DFT results

Task: estimate the DFT (r2SCAN) result for hexagonal VB2 (at 15 GPa).
Answer: D(E) averaged from about 0.2 eV below to about 0.2 eV above EF 0.354 states/eV per atom and average electron speed at the Fermi level 5.445 10⁵ m/s

Task: estimate the PET-OMAD-S (machine-learned potential) result for B2 AlNi.
Answer: average volume per atom 11.7 A^3/atom
As measured, it has a volume of 11.96 Å³/atom (diffraction).

Task: estimate the DFT (LDA) result for rorisite (CaFCl) (space group #129) (at 6 GPa).
Answer: average volume per atom 15.0 A^3/atom
In the lab, CaFCl (P4/nmm) at ambient pressure shows a volume of 17.23 Å³/atom (diffraction).

Task: estimate the DFT-PBE result for Hf1 P2 (space group #191).
Answer: minimum optical phonon frequency ω_min at the Γ point (imaginary modes negative) 75.33 cm-1

Task: estimate the DFT (r2SCAN) result for Al (space group Fm-3m) (+1% biaxial strain in the (110) plane) (remark: doubtful: the k-mesh, or the interpolation on it, may be too coarse).
Answer: average volume per atom 16.2 A^3/atom
As measured, unstrained Al (Fm-3m) has a volume of 16.41 Å³/atom (diffraction).

Q: What does DFT (r2SCAN) give for N3 Nb1 Ta2 (space group #155) (+2.4% biaxial strain parallel to (0001))?
A: The E(ε) − E(0) is 29.54 meV/atom and the mean in-plane stress (negative in compression) is 17.71 GPa.

Task: estimate the DFT-PBEsol result for O1 Zn1 (at 6 GPa).
Answer: minimum optical phonon frequency ω_min at the Γ point (imaginary modes negative) 85.33 cm-1, directionally averaged lattice thermal conductivity κL at room temperature 43.74 W/m-K, basal-plane (⊥ c) lattice thermal conductivity at room temperature 40.23 W/m-K, lattice thermal conductivity κL along c at room temperature 50.76 W/m-K and average lattice thermal conductivity of the isotopically pure crystal at room temperature 49.25 W/m-K
Measurements on O1 Zn1 (P63mc) at ambient pressure find a thermal conductivity of 60 W/(m K) (300 K) and a thermal conductivity of 54 W/(m K) (single crystal, along c, 300 K). Measurements on O1 Zn1 (wurtzite, P63mc) at ambient pressure find a thermal conductivity of 60 W/(m K) (in the basal plane).

Task: estimate the PBEsol on HSE06 bands with spin–orbit coupling result for Au1 Cs1 (space group #221) (+2.4% biaxial strain parallel to (110)).
Answer: direction-averaged μe at room temperature 140.0 cm2/V·s, mean electron mobility in the plane of strain at room temperature 140.7 cm2/V·s, cross-plane electron mobility (normal to the strained plane, 300 K) 138.7 cm2/V·s, directionally averaged hole mobility at room temperature 285.2 cm2/V·s, average hole mobility in the strained plane at room temperature 276.9 cm2/V·s and μp normal to the strained plane at room temperature 301.8 cm2/V·s

Q: What does DFT-PBEsol give for L10 PtCd (remark: without LO-TO splitting)?
A: The maximum zone-center phonon frequency (no LO-TO splitting) is 177 cm-1.

Task: estimate the DFT (r2SCAN) result for cubic diamond (C) (+2% biaxial strain parallel to (001)).
Answer: theoretical E_gap 3.54 eV
In experiments on unstrained C (diamond, Fd-3m), the band gap is 5.5 eV (300 K).

Q: What does DFT-PBE give for Rb3AgBr4 (space group Pm-3m)?
A: The heat of formation is -1.38 eV atom⁻¹.

Task: estimate the DFT-PBEsol result for rock salt YS (space group #225) (+0.8% biaxial strain parallel to (001)).
Answer: theoretical E_gap 0.00 eV
Experimentally, unstrained YS (Fm-3m) has a band gap of 0 eV (a metal, no gap).